Simulation summary

[vdW-DF2] Cs2AgBiCl6 double perovskite [Fm-3m]: unit-cell parameter a = 11.106 angstrom; vs lab value: a = 10.751 Å (single crystal, 293 K, single-crystal X-ray diffraction)
[r2SCAN+D4] anti-CdCl2-type Y2C: unit-cell parameter a = 3.611 angstrom, lattice parameter c = 18.324 angstrom; vs lab value: a = 3.616, c = 17.965 Å
[AM05] Ce2O3 [P-3m1]: unit-cell parameter a = 3.792 angstrom, lattice parameter c = 5.965 angstrom; vs lab value: a = 3.88, c = 6.06 Å (D5_2 type, trigonal)
[r2SCAN+D4] indium bromide InBr [Cmcm, orthorhombic]: unit-cell parameter a = 4.548 angstrom, cell length b = 12.289 angstrom, lattice parameter c = 4.539 angstrom; vs lab value: a = 4.46, b = 12.39, c = 4.73 Å (diffraction, on the paper's own axes)
[RPBE] cesium zinc tin selenide Cs2ZnSn3Se8 [P212121, orthorhombic] (remark: it relaxed far from the starting structure): unit-cell parameter a = 8.113 angstrom, cell length b = 15.062 angstrom, lattice parameter c = 19.380 angstrom; vs lab value: a = 7.815, b = 12.653, c = 18.375 Å (293 K, diffraction, on the paper's own axes)
[LAK] MoSi2-type Al2Os: unit-cell parameter a = 3.169 angstrom, lattice parameter c = 8.316 angstrom; vs lab value: a = 3.162, c = 8.302 Å (MoSi2 type)
[PBE+D3] scandium chromium oxide Sc3CrO6 [R-3, rhombohedral]: unit-cell parameter a = 8.773 angstrom, lattice parameter c = 10.194 angstrom; vs lab value: a = 8.82, c = 10.22 Å
[vdW-DF-cx] gallium bromide GaBr3 [P21/c, monoclinic]: unit-cell parameter a = 8.894 angstrom, cell length b = 5.601 angstrom, lattice parameter c = 10.984 angstrom, unit-cell angle β = 107.69 degrees
[HSE06+D3] η-Sn4Au [Ccce, orthorhombic]: unit-cell parameter a = 6.456 angstrom, cell length b = 11.572 angstrom, lattice parameter c = 6.412 angstrom; vs lab value: a = 6.547, b = 11.757, c = 6.496 Å (X-ray diffraction, on the paper's own axes)
[r2SCANh] rhombohedral AlLaO3 [R-3c, rhombohedral]: unit-cell parameter a = 5.357 angstrom, lattice parameter c = 13.079 angstrom; vs lab value: a = 3.791 Å (rhombohedral perovskite, pseudocubic cell)
[PBE+D3] iridium germanide IrGe [Pnma, orthorhombic]: unit-cell parameter a = 5.585 angstrom, cell length b = 3.537 angstrom, lattice parameter c = 6.282 angstrom; vs lab value: a = 5.6, b = 3.494, c = 6.287 Å (295 K, powder X-ray diffraction, on the paper's own axes)
[rev-vdW-DF2] orthorhombic α-CuSCN: unit-cell parameter a = 6.590 angstrom, cell length b = 11.021 angstrom, lattice parameter c = 7.148 angstrom; vs lab value: a = 6.662, b = 10.994, c = 7.224 Å (diffraction, on the paper's own axes)